DFT results

## InTeI (P21/c)
r2SCAN+D3(BJ) results
calculated lowest direct bandgap: 1.510 eV

## TiO2 (Pnma), (010) surface, 7.5 Å film
HSE06 results
calculated lowest direct bandgap: 4.795 eV
measured: bulk TiO2 (anatase, I41/amd): smallest direct gap = 3.98 eV (experiment quoted from earlier work)

## tetragonal zirconium oxysulfide(100) surface (No. 129), 14.4 Å thick film
PBEsol0 results
calculated lowest direct bandgap: 2.783 eV

## TiSiC$_{2}$(11$\bar{2}$0) surface (No. 156), 8.1 Å thick film
PBE results
calculated lowest direct bandgap: 1.027 eV